Simulation summary

MoS3 [Imma, No. 74] by HSE06 → V/N 19.0 Å³ per atom
Ti2PdNi3Al2 [P-4m2, No. 115] by PBEsol → V/N 13.0 Å³ per atom
YHf2N3 [P-3m1, No. 164], -2% uniaxial strain along [0001] by HSE06 → V/N 12.2 Å³ per atom
ZrTi2AgN [P4/mmm, No. 123], -1% uniaxial strain along [110] by LDA → V/N 14.6 Å³ per atom
Al2AsSb [R3m] by MACE-MPA-0 (machine-learned potential) → V/N 26.4 Å³ per atom
CdZn3Se3Te [R3m, No. 160] by LDA → V/N 24.5 Å³ per atom
Ta2W3CN4 [P-6m2] by PBEsol → V/N 10.4 Å³ per atom
Pt3Ni2Au [P4/mmm, No. 123], at 7.5 GPa by HSE06 (remark: doubtful) → V/N 14.0 Å³ per atom
SrAgZn2In [Imm2, No. 44] by HSEsol → V/N 22.4 Å³ per atom
tetragonal TlInTe2, at 6 GPa by r2SCAN → V/N 28.8 Å³ per atom [expt.: TlInTe2 (I4/mcm) at ambient pressure: volume 32.38 Å³/atom (diffraction)]
Ba2TcH7 [Cm] by HSE06 → V/N 14.2 Å³ per atom
LiLuPdSn [F-43m] by PBEsol → V/N 17.8 Å³ per atom
HgZnCdSe3 [Cc] by HSE06 → V/N 27.0 Å³ per atom
CdSn2Se2Te [P3m1], +1.5% biaxial strain in the (0001) plane by r2SCAN → V/N 27.9 Å³ per atom
Al4N3P [Cm] by PET-MAD-S 1.6+D3(BJ) (machine-learned potential) → V/N 12.4 Å³ per atom
Ca2SnO4 [Pbam, No. 55], at 3 GPa by vdW-DF3-opt1 → V/N 12.7 Å³ per atom [expt.: Ca2SnO4 (Pbam) at ambient pressure: volume 13.02 Å³/atom (diffraction)]
BeCdSe2 [P-4m2, No. 115] by LAK → V/N 23.4 Å³ per atom
Pt9CdIn2 [P-3m1] by HSEsol+SOC → V/N 15.6 Å³ per atom
K2PdO2 [Immm, No. 71] by TM → V/N 16.0 Å³ per atom
W2MnRu [Fm-3m, No. 225] by rMS-RPBEl → V/N 14.3 Å³ per atom
Hf3Se [Cmcm, No. 63] by HSEsol → V/N 19.5 Å³ per atom
BaRuAs [P4/nmm, No. 129], +2% biaxial strain in the (001) plane by WC (remark: doubtful: it relaxed to a cell whose proportions differ from the given one's by over 8%) → V/N 25.4 Å³ per atom
BaZn2GeAl [I4mm, No. 107] by r2SCAN → V/N 22.0 Å³ per atom
LaCo5Al2 [I4/mmm] by PET-OMat-S (machine-learned potential) → V/N 13.5 Å³ per atom
Au3Cu2Sn [R32, No. 155] by PET-OMat-S (machine-learned potential) → V/N 18.8 Å³ per atom
Al3GaC2O2 [Fmm2, No. 42], +0.8% uniaxial strain along [010] by LDA → V/N 11.1 Å³ per atom
LaLuSbBi [Cm, No. 8] by r2SCAN → V/N 32.4 Å³ per atom
R-phase BiFeO3 by MACE-MPA-0 (machine-learned potential) → V/N 13.1 Å³ per atom [expt.: volume 12.36 Å³/atom (296 K, diffraction)]
SiGeSe4O12 [P-1, No. 2] by r²SCAN+D3(BJ) → V/N 13.4 Å³ per atom
BaSrAl4S4Se4 [C222, No. 21], at 6 GPa by PBEsol → V/N 22.4 Å³ per atom
BaAgAl [P4/nmm, No. 129] by PET-OMat-S (machine-learned potential) → V/N 30.0 Å³ per atom
KSrSb [P6_3/mmc, No. 194] by PET-OMAD-S (machine-learned potential) → V/N 33.9 Å³ per atom